{"formula": "AgBS2", "sg": "I-42d", "xc": "PET-OMat-S+D3(BJ) (machine-learned potential)", "formation energy [eV/atom]": -0.35}
{"formula": "Sc6AlN7", "sg": "C2/m", "xc": "r²SCAN+rVV10", "remark": "doubtful", "electron effective mass [m_e]": 0.28}
{"formula": "ordered GaP0.5As0.5", "sg": "No. 156", "experiment": "GaP0.5As0.5 (alloy, F-43m): smallest direct gap = 2.04 eV (polycrystal, 1e+17 carriers per cm³, 300 K, electroreflectance)", "xc": "WC+SOC", "calculated smallest direct gap [eV]": 0.748}
{"formula": "Rb2SnBrClI4", "sg": "No. 107", "xc": "PET-MAD-S 1.6 (machine-learned potential)", "formation energy [eV/atom]": -1.32}
{"formula": "alpha-MoSi2", "experiment": "a = 3.19, c = 7.83 Å (C11b), density = 6.3 g/cm³ (C11b)", "xc": "DFT-PBE", "lattice constant a [Å]": 3.216, "lattice constant c [Å]": 7.869, "density [g/cm³]": 6.208, "mean distance to the nearest neighbour [Å]": 2.603, "shortest distance from Mo to its first shell of neighbours [Å]": 2.618, "longest distance from Mo to its first shell of neighbours [Å]": 2.637}
{"formula": "Ba2BiNbO6", "sg": "No. 123", "xc": "DFT-PBEsol", "volume [Å³/atom]": 15.6}
{"formula": "ordered In0.5Al0.5N", "sg": "No. 8", "case": "+1.6% biaxial strain in the (001) plane", "xc": "DFT-PBEsol", "lowest optical phonon at the zone centre (negative if imaginary) [cm⁻¹]": 93.27}
{"formula": "Ti2SnMoS8", "sg": "C2/m", "xc": "GFN1-xTB (tight binding)", "density of states within about 0.4 eV of the Fermi level [states/eV per atom]": 0.607}
{"formula": "MgSiAs2", "sg": "No. 33", "experiment": "MgSiAs2 (I-42d): band gap = 1.83 eV", "xc": "DFT (LDA)", "calculated smallest direct gap [eV]": 1.528}
{"formula": "Ni3Cu3Sn2", "sg": "Pmm2", "xc": "DFT-PBE", "longest distance from Cu to its first shell of neighbours [Å]": 2.889}
{"formula": "ZrCu2Au", "sg": "No. 225", "xc": "DFT-PBE", "elastic constant C44 [GPa]": 81.83, "Poisson's ratio (Hill average)": 0.368}
{"formula": "BaCaHfTiO6", "sg": "No. 82", "xc": "MACE-MPA-0 (machine-learned potential)", "remark": "without LO-TO splitting", "highest zone-center phonon [cm-1]": 769}
{"formula": "SrMg2Bi2", "sg": "P-3m1", "xc": "HSE06@PBE", "calculated band gap [eV]": 1.18}
{"formula": "ScSi2NbO8", "sg": "No. 119", "case": "-3.6% biaxial strain in the (110) plane, other dimensions held", "xc": "DFT (r2SCAN)", "electron effective mass [m_e]": 1.74}
{"formula": "PdS2", "sg": "No. 205", "case": "on the lattice of PdSe2", "xc": "PET-OMAD-S (machine-learned potential)", "lowest optical phonon at the zone centre (negative if imaginary) [cm⁻¹]": 70.74}
{"formula": "PbBe2Ge2", "sg": "No. 129", "case": "+3% uniaxial strain along [100]", "xc": "DFT (LDA)", "lattice constant c [Å]": 9.914, "density [g/cm³]": 7.537, "mean distance to the nearest neighbour [Å]": 2.496, "shortest distance from Pb to its first shell of neighbours [Å]": 3.066, "longest distance from Pb to its first shell of neighbours [Å]": 3.324, "mean transverse strain [%]": -1.160}
{"formula": "luzonite-type Ga0.75Al0.25As", "case": "+1.2% biaxial strain in the (001) plane", "xc": "PET-OMAD-S (machine-learned potential)", "volume [Å³/atom]": 23.1}
{"formula": "Pt2Cu3", "sg": "No. 164", "xc": "DFT (r2SCAN)", "bulk modulus [GPa]": 160}
{"formula": "LaRh3Si2", "sg": "No. 191", "xc": "DFT (r2SCAN)", "remark": "doubtful", "density of states within about 0.2 eV of the Fermi level [states/eV per atom]": 0.223}
{"formula": "tetragonal perovskite BaTiO3", "case": "+1.2% uniaxial strain along [110]", "xc": "DFT-PBEsol", "mean transverse strain [%]": -0.398}
{"formula": "Y2InGaO6", "sg": "No. 187", "case": "+1% biaxial strain in the (0001) plane", "xc": "DFT-PBEsol", "hole mass (harmonic mean over directions) [m_e]": 1.103, "energy relative to the unstrained cell [meV/atom]": 1.634, "mean in-plane stress, positive in tension [GPa]": 2.099}
{"formula": "Ta2O5", "sg": "No. 65", "case": "-1.5% biaxial strain in the (010) plane, other dimensions held", "xc": "DFT (LDA)", "remark": "doubtful", "electron effective mass [m_e]": 0.38}
{"formula": "Al2PSb", "sg": "R3m", "case": "-1.6% biaxial strain in the (11-20) plane", "xc": "r²SCAN+D3(BJ)", "calculated band gap [eV]": 0.55}
{"formula": "Cd2ZnSe3", "sg": "No. 156", "xc": "DFT-PBEsol", "volume [Å³/atom]": 26.2}
{"formula": "Sc2TeSe", "sg": "P3m1", "xc": "rev-vdW-DF2", "volume [Å³/atom]": 24.6}
{"formula": "RbCuScN2", "sg": "P-4m2", "xc": "DFT (LDA)", "density of states within about 0.2 eV of the Fermi level [states/eV per atom]": 0.704, "largest spin moment on one atom [μB]": 0.001}
{"formula": "ordered TaAs1.5P0.5", "sg": "No. 8", "xc": "PET-OMat-S (machine-learned potential)", "remark": "without LO-TO splitting", "highest zone-center phonon [cm-1]": 319}
{"formula": "Cs2PdF6", "sg": "No. 225", "xc": "DFT (LDA)", "calculated band gap [eV]": 2.26}
{"formula": "Na2TiMoO6", "sg": "R3", "case": "-3% biaxial strain in the (0001) plane", "xc": "rev-vdW-DF2", "remark": "doubtful", "hole mass (harmonic mean over directions) [m_e]": 2.270}
{"formula": "rock-salt TiN", "case": "+1.5% uniaxial strain along [111]", "xc": "MEAM (force field)", "energy relative to the unstrained cell [meV/atom]": 2.588, "uniaxial stress, positive in tension [GPa]": 5.860}
{"formula": "La2Ni17B3", "sg": "R-3m", "xc": "DFT-PBE", "largest spin moment on one atom [μB]": 0.000}
{"formula": "B2 TiZn", "sg": "No. 221", "case": "started as CsCl type", "xc": "DFT-PBE", "shear modulus (Hill average) [GPa]": 47.91, "Young's modulus (Hill average) [GPa]": 126.0, "elastic constant C11 [GPa]": 133.3, "elastic constant C12 [GPa]": 103.1, "elastic constant C44 [GPa]": 98.52, "Poisson's ratio (Hill average)": 0.315}